First-principles data

At the DFT-PBE level, shcherbinaite (V₂O₅) shows a lattice parameter a of 3.566 Å, a unit cell dimension b of 11.506 Å and a lattice constant c of 4.902 Å. Experimentally, it has a = 3.564, b = 11.512, c = 4.368 Å (292 K, diffraction, on the paper's own axes).